Within BEEF-vdW, ordered Ge0.5Sn0.5Te2 (space group Cmc21) is found to have an average DOS within approximately ±0.4 eV of the Fermi level of 0.399 states/eV per atom.

Ta2OsIr2NiZn2 (space group C222) (at 15 GPa) was studied in DFT (PBEsol), where its average DOS within approximately ±0.4 eV of the Fermi level equals 0.398 states/eV per atom.

Within r2SCAN meta-GGA, Ge5Si3C6 (space group Cm) (+2% biaxial strain in the (001) plane, other dimensions held) is found to have an average DOS within approximately ±0.4 eV of the Fermi level of 0.076 states/eV per atom and a mean in-plane stress σ∥ (positive = tensile) of 6.893 GPa.

Within PBEsol+SOC, vanadium nitride (V8N) (space group P42/mnm) is found to have an average DOS within approximately ±0.4 eV of the Fermi level of 1.029 states/eV per atom.

Within DFT (PBEsol), the Sr-Pb compound SrPb3 (space group R-3m) is found to have an average DOS within approximately ±0.4 eV of the Fermi level of 0.502 states/eV per atom.

Within SCAN, the Ti-Mn-Fe compound Ti4Mn3Fe (space group I4/mmm) (I4/mmm configuration, 50% heteroatomic pairs) is found to have an average DOS within approximately ±0.4 eV of the Fermi level of 1.074 states/eV per atom.

the Ta-Ru-Cu-Pt compound TaRuCu3Pt (space group Cm) (Cm configuration, 42% heteroatomic pairs) was studied in HISS, where its average DOS within approximately ±0.4 eV of the Fermi level equals 0.473 states/eV per atom.

CuGeF6 (space group R-3) was studied in DFT (PBEsol) (remark: doubtful: the average over energy may be far from the value at the Fermi level itself, and can even change the other way), where its average DOS within approximately ±0.4 eV of the Fermi level equals 0.332 states/eV per atom.

MgV3Fe8 (space group R3m) was studied in r²SCAN-L (remark: doubtful), where its average DOS within approximately ±0.4 eV of the Fermi level equals 1.010 states/eV per atom, its spin polarization around the Fermi energy equals -0.26 % and its maximum atom-resolved spin moment equals 2.181 Bohr magnetons.

Within r2SCAN meta-GGA, strontium calcium yttrium oxide (SrCaY2O8) (space group Cm) is found to have an average DOS within approximately ±0.4 eV of the Fermi level of 0.959 states/eV per atom.

the Mn-Fe-Ni compound Mn2FeNi9 (space group P-3m1) was studied in PBEsol+SOC, where its average DOS within approximately ±0.4 eV of the Fermi level equals 0.968 states/eV per atom, its maximum atom-resolved spin moment equals 3.246 Bohr magnetons and its largest magnitude of the atomic orbital moment μL equals 0.051 Bohr magnetons.

Within r2SCAN meta-GGA, titanium niobium vanadium nitride (Ti3Nb2V2N7) (space group R3m) (+0.75% isotropic strain within the (0001) plane) is found to have an average DOS within approximately ±0.4 eV of the Fermi level of 0.584 states/eV per atom and a mean in-plane stress σ∥ (positive = tensile) of 3.429 GPa.

Within vdW-DF-C09, Sr2PtAuAl12 (space group I4/mmm) is found to have an average DOS within approximately ±0.4 eV of the Fermi level of 0.251 states/eV per atom.

Within r²SCAN+D3(BJ), Sr2NiO2Br2 (space group I4/mmm) (antiferromagnetic order between adjacent (001) planes) is found to have an average DOS within approximately ±0.4 eV of the Fermi level of 0.250 states/eV per atom and a maximum atom-resolved spin moment of 1.096 Bohr magnetons.

Within optB88-vdW, In8Bi2AsP3 (space group Pm) is found to have an average DOS within approximately ±0.4 eV of the Fermi level of 0.372 states/eV per atom.

low-temperature monoclinic BaBiO3 (space group P21/c) (+2% isotropic strain within the (001) plane) was studied in DFT (PBEsol), where its average DOS within approximately ±0.4 eV of the Fermi level equals 0.091 states/eV per atom, its ΔE vs. the undeformed cell equals 8.472 meV atom⁻¹ and its mean in-plane stress σ∥ (positive = tensile) equals 4.294 GPa.

Within vdW-DF2, 4Hb-TaSe2 (space group P63/mmc) is found to have an average DOS within approximately ±0.4 eV of the Fermi level of 0.584 states/eV per atom.

Within DFT (PBEsol), the Sc-Ga compound Sc5Ga3 (space group P63/mcm) is found to have an average DOS within approximately ±0.4 eV of the Fermi level of 1.145 states/eV per atom.

yttrium scandium telluride (YScTe4) (space group C2/c) was studied in DFT (PBEsol), where its average DOS within approximately ±0.4 eV of the Fermi level equals 0.375 states/eV per atom.

Mo4GaTe4Se4 (space group F-43m) ((001) plane strained biaxially by +1.5%, remaining dimensions unchanged) was studied in DFT (PBEsol), where its average DOS within approximately ±0.4 eV of the Fermi level equals 0.597 states/eV per atom, its ΔE vs. the undeformed cell equals 4.194 meV atom⁻¹ and its mean in-plane stress σ∥ (positive = tensile) equals 2.131 GPa.

Within DFT (PBEsol), Hf4GaO8 (space group F-43m) (-1.5% biaxial strain in the (001) plane) is found to have an average DOS within approximately ±0.4 eV of the Fermi level of 0.219 states/eV per atom, a ΔE vs. the undeformed cell of 2.527 meV atom⁻¹ and a mean in-plane stress σ∥ (positive = tensile) of -1.640 GPa.

the Ni-Au-Pb compound Ni9AuPb2 (space group P4/mmm) was studied in r2SCAN meta-GGA, where its average DOS within approximately ±0.4 eV of the Fermi level equals 1.003 states/eV per atom, its spin polarization around the Fermi energy equals -47.38 % and its maximum atom-resolved spin moment equals 0.686 Bohr magnetons.

Within DFT (PBEsol), the Na-Hg compound NaHg (space group Pmma) (under 4 GPa pressure, initially in the Cmcm phase) is found to have an average DOS within approximately ±0.4 eV of the Fermi level of 0.364 states/eV per atom and an enthalpy with the Pmma phase taken as zero of 3.900 meV atom⁻¹.

In the lab, Co (cubic close-packed (fcc), nanocrystalline, Fm-3m) shows an ordered moment of 1.8 μB (film, 21.6 nm, for Co, 300 K, SQUID magnetometry). Within WC, Co (space group Fm-3m) (spins up-up-down-down) is found to have an average DOS within approximately ±0.4 eV of the Fermi level of 2.330 states/eV per atom, a maximum atom-resolved spin moment of 0.000 Bohr magnetons and an E − E(parallel-spin start) of 139.3 meV per Co atom.

neptunium nickel germanide (NpNi2Ge2) (space group P4/mmm) ([001] axis strained by +1.5%, remaining dimensions unchanged) was studied in HSE06 hybrid DFT (remark: doubtful: the result may owe much to the strain of another method's geometry), where its average DOS within approximately ±0.4 eV of the Fermi level equals 0.660 states/eV per atom.

Within SCAN+rVV10, the V-Cr-Mn compound V5CrMn6 (space group Immm) is found to have an average DOS within approximately ±0.4 eV of the Fermi level of 0.551 states/eV per atom.

Ge2Si3C2 (space group R3m) (at 4.5 GPa) was studied in DFT (PBEsol), where its average DOS within approximately ±0.4 eV of the Fermi level equals 0.184 states/eV per atom.

Within rev-vdW-DF2, PI5 (space group P4/nmm) (at 8 GPa) (remark: doubtful) is found to have an average DOS within approximately ±0.4 eV of the Fermi level of 0.567 states/eV per atom.

NbMo2O8 (space group P-3m1) was studied in r²SCAN+rVV10, where its average DOS within approximately ±0.4 eV of the Fermi level equals 0.281 states/eV per atom.

Within DFT (PBEsol), CaRuPb2O6 (space group R3) (R3 order with 71% unlike pairs) is found to have an average DOS within approximately ±0.4 eV of the Fermi level of 0.355 states/eV per atom, a spin polarization around the Fermi energy of 33.77 %, a maximum atom-resolved spin moment of 1.154 Bohr magnetons and an energy relative to the R-3 ordering with 57% unlike pairs of 64.58 meV atom⁻¹.

NbW3S4Se4 (space group Imm2) (+3% axial strain in the [001] direction) was studied in rVV10, where its average DOS within approximately ±0.4 eV of the Fermi level equals 0.335 states/eV per atom, its ΔE vs. the undeformed cell equals 9.383 meV atom⁻¹ and its axial stress under uniaxial loading (tensile positive) equals 4.740 GPa.

Within r2SCAN meta-GGA, MgIn2SiSn2 (space group Ibam) (on the lattice of MgIn2GaSn2) is found to have an average DOS within approximately ±0.4 eV of the Fermi level of 0.347 states/eV per atom.